DFT results

In experiments on InSb (F-43m), the Debye temperature is 202 K.
Task: estimate the HSEsol result for zinc-blende InSb in F-43m.
Answer: Debye temperature 215 K

Experimentally, TmNi2B2C (phase not stated) has a Debye temperature of 320 K (1.5 to 400 K, calorimetric, specific heat).
Q: What does r²SCANh give for TmNi₂B₂C in #139?
A: The Debye temperature is 471 K.

In experiments on Y3Fe5O12 (Ia-3d), the Debye temperature is 562.4 K (garnet).
Task: estimate the HSE06 hybrid DFT result for Y₃Fe₅O₁₂ in #230.
Answer: Debye temperature 569 K

As measured, Ba (Im-3m) has a Debye temperature of 110 K (low temperature).
Q: What does HSE06+D3 give for Ba in #229?
A: The Debye temperature is 108 K.

Experimentally, Al2O3 (R-3c) has a Debye temperature of 1040 K (corundum, approximate value).
Q: What does HSEsol give for sapphire (Al₂O₃)?
A: The Debye temperature is 1050 K.

When RuSb2 (Pnnm) is measured, the Debye temperature is 359 K (single crystal, calorimetric, specific heat).
Q: What does HSE06+D3 give for marcasite-type RuSb2 in Pnnm?
A: The Debye temperature is 400 K.

When HfRh3 (Pm-3m) is measured, the Debye temperature is 400 K (calorimetric, annealed 3 h at 1700 C).
Q: What does HSE06 hybrid DFT give for HfRh3 in Pm-3m?
A: The Debye temperature is 430 K.

In the lab, RbBr (Fm-3m) shows a Debye temperature of 131 K (calorimetric, low-temperature limit).
Task: estimate the B3LYP result for B1 RbBr.
Answer: Debye temperature 135 K